PBEsol predicts that AlInPAs in R3m has a min. optical phonon freq. at Γ (imag. as negative) of 65.82 cm⁻¹.
PBEsol gives half-Heusler MnIrSb a lattice constant a of 6.030 Å, a mass density of 11.18 g/cc, an average nearest-neighbour interatomic distance of 2.611 Å, a shortest Mn–X distance (X in the first shell) of 2.611 Å and a maximum first-shell bond length around manganese of 2.611 Å. In experiments on it, a = 6.164 Å (powder).
LAK predicts that gold has a density of states within about 0.2 eV of the Fermi energy of 0.277 states/eV per atom, a ⟨vF⟩ of 14.40 10⁵ m/s, a Hill-averaged shear modulus GH of 11.93 GPa, an E_Hill of 34.44 GPa, an elastic stiffness constant C11 of 110.5 GPa and an elastic stiffness constant C12 of 95.65 GPa. When it is measured, the shear modulus is 27 GPa (polycrystal, pure, annealed), the Young's modulus is 78 GPa (293 K), the C11 is 186 GPa (fcc, single crystal, 298 K) and the C12 is 162 GPa (cubic, single crystal, 298 K, adiabatic).
LDA predicts that Y3C2Br in P-3m1 (+0.75% biaxial strain in the (0001) plane) (remark: without LO-TO splitting) has a top zone-centre optical mode of 541 cm⁻¹.
r2SCAN gives CsKGe2Br6 in Pm (-1% uniaxial strain along [100]) a calculated Eg (direct) of 3.555 eV.
LDA predicts that cubic perovskite cesium tin fluoride has a mass density of 5.193 g/cc, an average nearest-neighbour interatomic distance of 2.502 Å, a lattice constant a of 4.621 Å and an average of the 6 shortest interatomic distances from the Sn site of 2.311 Å.
r2SCAN predicts that V3SbO6 in R3 has a maximum atom-resolved spin moment of 2.430 Bohr magnetons.
PET-OMat-S (machine-learned potential) predicts that ordered Cd0.25Mg0.75O in P3m1 has a bulk elastic modulus of 106 GPa.
TPSS predicts that GaIn2AlN4 in Cm has a calculated band gap of 0.66 eV.
PBE gives niobium carbide in Fm-3m (constrained to the HfC lattice) a density of states within about 0.2 eV of the Fermi energy of 0.426 states/eV per atom, a ⟨vF⟩ of 7.239 10⁵ m/s, a Hill-averaged shear modulus GH of 147.6 GPa, an E_Hill of 349.3 GPa, an elastic stiffness constant C11 of 387.3 GPa and an elastic stiffness constant C12 of 81.94 GPa. Experimentally, unstrained NbC (Fm-3m) has a shear modulus of 167 GPa (average shear modulus) and a Young's modulus of 580 GPa. Experimentally, unstrained NbC (rock salt, Fm-3m) has a C11 of 620 GPa (single crystal) and a C12 of 200 GPa (single crystal).
vdW-DF predicts that RuZrSr2O6 in I4/m has a cell volume per atom of 13.7 Å³/atom.
rSCAN predicts that Hf2CeKO6 in Amm2 (at 15 GPa) has a net magnetic moment μ of 0.10 μB/atom.
r2SCAN predicts that CoCs2C2O6 in Fdd2 has a maximum atom-resolved spin moment of 2.630 Bohr magnetons.
PBE+D3(BJ) predicts that GaCuCl4 in C2/m has a lattice constant a of 11.67 Å, a b of 3.549 Å, a unit-cell parameter c of 6.222 Å, a mass density of 3.612 g/cc, an average nearest-neighbour interatomic distance of 2.401 Å and a β (conventional cell) of 101.1 degrees.
r2SCAN predicts that InSe in I4/mcm (-3% uniaxial strain along [001]) has a mean ε_trans of 0.867 %.
LAK predicts that La2BiTiO6 in R3 (remark: doubtful: it includes the strain energy of another functional's geometry) has an enthalpy of formation of -3.04 eV per atom.
r2SCAN gives Cu5Co in P4/mmm a calculated band gap of 0.00 eV.
GLLB-SC predicts that NaScF4 in R-3m (+1.6% [0001] uniaxial strain) (remark: doubtful) has a hole effective mass mh* harmonically averaged over directions of 2.872 m_0.
SevenNet-0 (machine-learned potential) predicts that Sb2POBr in P4/nmm has an enthalpy of formation of -0.60 eV per atom.
PBE0@PBE gives AgYSTe in Pmm2 (biaxially strained by +1% in the (001) plane) a calculated band gap of 1.60 eV.
PBEsol predicts that LaSbAl2O6 in I-42m has a hole effective mass mh* harmonically averaged over directions of 0.939 m_0.
HSE06@PBE gives GeHf3O8 in Pmmm a calculated band gap of 3.06 eV.
RPBE gives NiPtCoFe in Pmmm (+1.5% [010] uniaxial strain) a density of states within about 0.2 eV of the Fermi energy of 0.676 states/eV per atom, a ⟨vF⟩ of 3.856 10⁵ m/s, a spin polarization near the Fermi level of -44.01 % and a maximum atom-resolved spin moment of 2.900 Bohr magnetons.
LDA predicts that ordered ZrSi0.5Ge0.5 in Pmmm has a density of states within about 0.2 eV of the Fermi energy of 0.426 states/eV per atom.